formula; space group; case; method; result; experimental value
triclinic TaMnMg₂O₆; P1; -; r2SCAN+U; calculated energy gap of the non-polar reference 0.86 eV; -
rhombohedral TmNaS₂; R3̄m; -; HSE06; "ion-clamped dielectric constant 4.61; refraction index 2.15; double refraction 0.237; below-bandgap Fresnel reflectance 0.133; electronic contribution to the polarizability 11.4 Å³ per formula unit"; -
tetragonal strontium hydride chloride (SrHCl); P4/nmm; -; r2SCAN; "vibrational Helmholtz energy A_vib at 50 K 71 meV atom⁻¹; vibrational Helmholtz energy A_vib at 100 K 68 meV atom⁻¹; vibrational Helmholtz energy A_vib at 200 K 53 meV atom⁻¹; vibrational Helmholtz energy A_vib at 298 K 30 meV atom⁻¹; vibrational Helmholtz energy A_vib at 600 K -75 meV atom⁻¹; vibrational Helmholtz energy A_vib at 1000 K -268 meV atom⁻¹"; -
rhombohedral MoY₆O₁₂; R3̄; at 600 K; r2SCAN; "cubic anharmonicity of the forces at classical thermal amplitudes as a percentage of the harmonic term 22; percentage contribution of four-phonon processes to the scattering of heat-carrying phonons 17; Wigner coherence term as a percentage of total κL 37"; -
orthorhombic HgAg₂SI₂; Cmc2₁; hole carriers; HSE06+SOC; "absolute Seebeck coefficient S(T = 300 K) at doping level N = 1e+18 cm⁻³ 562 uV/K; absolute Seebeck coefficient S(T = 300 K) at doping level N = 1e+19 cm⁻³ 366 uV/K; absolute Seebeck coefficient S(T = 300 K) at doping level N = 1e+20 cm⁻³ 183 uV/K; absolute Seebeck coefficient S(T = 300 K) at doping level N = 1e+21 cm⁻³ 65 uV/K"; -
triclinic Ga₂MnTeSe₃; P1; -; r2SCAN+rVV10; "average Mn vibrational frequency ωav 161 cm-1; average Ga vibrational frequency ωav 172 cm-1; average Te vibrational frequency ωav 111 cm-1; average Se vibrational frequency ωav 147 cm-1"; -
monoclinic lutetium metaphosphate (LuP₃O₉); Cc; -; r2SCAN; static εr 5.6; -
trigonal GaNiAgF₆; P3̄1c; at 300 K; r2SCAN+U; "a-axis phonon thermal conductivity κph 2.5 W/(m K); κL along b 2.5 W/(m K); c-axis phonon thermal conductivity kph 1.1 W/(m K)"; -
MgZn2(AsO4)2; P21/c; at 300 K; r2SCAN; "grain-interior phonon thermal conductivity parallel to a at 100 nm grain size 2.3 W/(m K); lattice thermal conductivity along the b axis within a single 100 nm grain 1.5 W/(m K); κL along c in a single 100 nm grain 1.8 W/(m K)"; -
trigonal ScAgS₂; P3̄m1; -; r2SCAN; "average on-site harmonic force constant for silver 25 N/m; average on-site harmonic force constant for scandium 126 N/m; average on-site harmonic force constant for sulfur 107 N/m"; -
tetragonal UPSe; P4/nmm; -; r2SCAN; net magnetization 0.83 μB/atom; UPSe (I4/mmm): saturation moment per atom = 0.3433 μB (5 K, spontaneous moment from easy-axis magnetisation)
tetragonal niobium tetratelluride (NbTe₄); P4/mcc; hole carriers; HSE06+SOC; "absolute Seebeck coefficient S(T = 900 K) at doping level N = 1e+18 cm⁻³ -15 uV/K; absolute Seebeck coefficient S(T = 900 K) at doping level N = 1e+19 cm⁻³ -15 uV/K; absolute Seebeck coefficient S(T = 900 K) at doping level N = 1e+20 cm⁻³ -16 uV/K; absolute Seebeck coefficient S(T = 900 K) at doping level N = 1e+21 cm⁻³ -20 uV/K"; -